{"formula": "Rb2KAlF6", "sg": "Fm-3m", "xc": "DFT-PBEsol", "remark": "doubtful", "harmonic average of the effective mass of holes over crystal directions [m0]": 6.301}
{"formula": "CdInS2Cl", "sg": "P2/m", "xc": "DFT (r2SCAN)", "harmonic average of the effective mass of holes over crystal directions [m0]": 0.939}
{"formula": "HfTiSe2Te2", "sg": "P3m1", "xc": "rev-vdW-DF2", "volume per atom [Å³/atom]": 26.5}
{"formula": "GeBi2Te4", "sg": "R3m", "xc": "r2SCAN+rVV10", "ρ [g/cm³]": 7.264, "mean nearest-neighbour distance [angstrom]": 3.019, "unit-cell parameter a [angstrom]": 4.323, "lattice parameter c [angstrom]": 42.41, "mean bond length between the Bi site and its 6 nearest neighbours [angstrom]": 3.153, "expt.": "GeBi2Te4 (hexagonal, R-3m): density = 7.54 g/cm³ (experimental density)"}
{"formula": "SiGe", "sg": "R3m", "xc": "DFT-PBEsol", "volume per atom [Å³/atom]": 21.3}
{"formula": "Mg3SeTe2", "sg": "C222", "xc": "TPSS", "remark": "doubtful: it includes the strain energy of another functional's geometry", "formation energy per atom [eV/atom]": -0.98}
{"formula": "CrTaTe4", "sg": "P2/m", "case": "+1% uniaxial strain along [010]", "xc": "rev-vdW-DF2", "volume per atom [Å³/atom]": 26.6}
{"formula": "In2NP", "sg": "P3m1", "xc": "DFT (r2SCAN)", "unit-cell parameter a [angstrom]": 3.840, "lattice parameter c [angstrom]": 6.381, "ρ [g/cm³]": 5.596, "mean nearest-neighbour distance [angstrom]": 2.274}
{"formula": "anatase HfO2", "xc": "PBE0+D3(BJ)-ATM", "calculated minimum vertical band gap [eV]": 7.192, "expt.": "HfO2 (monoclinic, P21/c): smallest direct gap = 5.61 eV (powder, 300 K, diffuse reflectance)"}
{"formula": "Li2NbBiO6", "sg": "R3", "case": "R3 order with 50% unlike pairs", "xc": "DFT-PBE", "remark": "doubtful: it includes the strain energy of another functional's geometry", "energy difference ΔE with respect to the R3 arrangement having 46% dissimilar-atom pairs [meV/atom]": 76.92}
{"formula": "zinc-blende CdTe", "sg": "F-43m", "case": "-1% uniaxial strain along [111]", "xc": "r2SCAN+SOC", "volume per atom [Å³/atom]": 35.1, "expt.": "unstrained CdTe (F-43m): volume = 34.01 Å³/atom (diffraction)"}
{"formula": "wurtzite MgTe", "sg": "P63mc", "case": "+1.2% biaxial strain in the (0001) plane", "xc": "DFT (LDA)", "calculated minimum vertical band gap [eV]": 2.095, "expt.": "unstrained MgTe (β, wurtzite, P63mc): band gap = 3.49 eV (direct)"}